DFT results

* BaBe2ZnB2O6F2 (P-3), P = 2 GPa: DFT-HSE06 unit-cell parameter a 4.584 Å, lattice constant c 7.648 Å, density 4.489 g/cm³, mean nearest-neighbour distance 1.590 Å, minimum first-shell coordination distance d_min of Ba 2.691 Å, longest Ba bond length in the first coordination shell 3.004 Å [experiment: BaBe2ZnB2O6F2 (P-3) at ambient pressure: a = 4.6, c = 7.704 Å (293 K, X-ray diffraction)]
* KAlSe2 (I4/mcm), (001) biaxial strain, ε = +1.2%: DFT-HSE06 unit-cell parameter a 8.218 Å, lattice constant c 6.423 Å, density 3.431 g/cm³, mean nearest-neighbour distance 2.615 Å, minimum first-shell coordination distance d_min of K 3.211 Å, longest K bond length in the first coordination shell 3.497 Å
* Ni6AlTe2 (I4mm), +3% strain applied along the [001] axis: DFT-r2SCAN unit-cell parameter a 3.660 Å, lattice constant c 19.38 Å, density 8.116 g/cm³, mean nearest-neighbour distance 2.497 Å, minimum first-shell coordination distance d_min of Ni 2.474 Å, longest Ni bond length in the first coordination shell 2.779 Å
* TiPt7 (I4/mmm), +0.5% biaxial strain in the (001) plane: DFT-r2SCAN unit-cell parameter a 3.953 Å, lattice constant c 15.65 Å, density 19.19 g/cm³, mean nearest-neighbour distance 2.744 Å, minimum first-shell coordination distance d_min of Ti 2.729 Å, longest Ti bond length in the first coordination shell 2.795 Å
* Na2LiNiH6 (Fm-3m), P = 3 GPa: DFT-r2SCAN unit-cell parameter a 6.894 Å, density 2.385 g/cm³, mean nearest-neighbour distance 1.769 Å, minimum first-shell coordination distance d_min of Na 2.443 Å, longest Na bond length in the first coordination shell 2.443 Å
* NpAlGa (P6/mmm), (0001) biaxial strain, ε = +2.4%: DFT-PBEsol unit-cell parameter a 4.852 Å, lattice constant c 10.91 Å, density 9.963 g/cm³, mean nearest-neighbour distance 2.706 Å, minimum first-shell coordination distance d_min of Np 2.652 Å, longest Np bond length in the first coordination shell 3.142 Å
* YSc2S3 (P-3m1): DFT-r2SCAN unit-cell parameter a 3.762 Å, lattice constant c 9.229 Å, density 4.037 g/cm³, mean nearest-neighbour distance 2.640 Å, minimum first-shell coordination distance d_min of S 2.618 Å, longest S bond length in the first coordination shell 2.740 Å
* SrCu4Sn2 (I4/mcm), +1.2% biaxial strain in the (001) plane: DFT-r2SCAN unit-cell parameter a 8.281 Å, lattice constant c 7.691 Å, density 7.295 g/cm³, mean nearest-neighbour distance 2.634 Å, minimum first-shell coordination distance d_min of Sn 2.637 Å, longest Sn bond length in the first coordination shell 2.754 Å [experiment: unstrained SrCu4Sn2 (I4/mcm): a = 8.176, c = 7.799 Å (single crystal, diffraction)]
* TiPtSe2Te2 (P3m1), -1.5% strain applied along the [1-100] axis: r²SCAN+D3(BJ) unit-cell parameter a 3.741 Å, lattice constant c 12.03 Å, density 7.402 g/cm³, mean nearest-neighbour distance 2.597 Å, minimum first-shell coordination distance d_min of Ti 2.548 Å, longest Ti bond length in the first coordination shell 2.804 Å
* Ta3TiRh4Cu16 (P-43m), P = 2 GPa: DFT-r2SCAN unit-cell parameter a 6.689 Å, density 11.20 g/cm³, mean nearest-neighbour distance 2.487 Å, minimum first-shell coordination distance d_min of Ta 2.773 Å, longest Ta bond length in the first coordination shell 2.885 Å, change in cell volume -0.947 %
* C3S8 (P-1), P = 3 GPa: r²SCAN+D3(BJ) unit-cell parameter a 4.033 Å, b 8.897 Å, lattice constant c 11.27 Å, density 2.485 g/cm³, mean nearest-neighbour distance 1.739 Å, minimum first-shell coordination distance d_min of S 1.645 Å [experiment: C3S8 (P-1): a = 4.42, b = 9.136, c = 11.762 Å (X-ray diffraction, on the paper's own axes)]
* AuTlBr4 (C2/m): r²SCAN+rVV10 unit-cell parameter a 7.741 Å, b 12.86 Å, lattice constant c 4.169 Å, density 6.130 g/cm³, mean nearest-neighbour distance 2.608 Å, conventional-cell β 109.8 deg